Crystal	Space group	Case	lab value	Functional	Remark	Result
La2Ti2O7 pyrochlore	-	+1% biaxial strain parallel to (001)	unstrained La2Ti2O7 (P21): volume = 12.65 Å³/atom (diffraction)	r2SCAN	-	average volume per atom 13.0 Å³/atom
MnVP2	#164	-	-	PBE	-	lattice parameter a 3.191 Å; lattice constant c 5.906 Å; density 5.352 g/cc; nearest-neighbor distance averaged over all atoms 2.342 Å
CsKH6SnO6	#146	-	-	MACE-MPA-0 (machine-learned potential)	-	average volume per atom 12.6 Å³/atom
Fe	Fm-3m	-	-	PBE	doubtful: it includes the strain energy of another functional's geometry	E − E_bcc 138.9 meV atom⁻¹
HfPtSi	#216	-	-	r2SCAN	-	effective mass of electrons 1.02 mₑ
Cu2FeSnSe4	#121	+0.5% biaxial strain parallel to (001)	-	LDA	-	net magnetization 0.00 μB per atom
Ti3TaCo12	#166	+2.4% biaxial (0001) strain at constant perpendicular cell length	-	PBE	-	calculated band gap E_g 0.00 eV
K2TeCl6	#225	lattice parameters set to Tl2TeCl6 values	-	MACE-MPA-0 (machine-learned potential)	-	Hill shear modulus 3.83 GPa; polycrystalline Young's modulus (Hill) 10.19 GPa; C11 13.19 GPa; C12 8.48 GPa; C44 5.30 GPa; Hill-averaged Poisson ratio 0.331
WCrO6	#103	under an applied pressure of 2.5 GPa	-	PBEsol	doubtful	lattice parameter a 4.933 Å; lattice constant c 7.894 Å; density 5.738 g/cc; nearest-neighbor distance averaged over all atoms 1.729 Å; Cr-site bond length averaged over the 5 nearest neighbours 1.742 Å
HfSi7C8	P3m1	-	-	GFN1-xTB (tight binding)	-	calculated minimum direct band gap 1.601 eV
ordered GaSe0.75S0.25	#156	uniaxial [1-100] strain of +2%	-	PBEsol+D3(BJ)	-	reciprocal of the direction-averaged inverse hole effective mass 0.205 mₑ
AlSbP2I2	#10	-	-	LDA	-	calculated band gap E_g 0.00 eV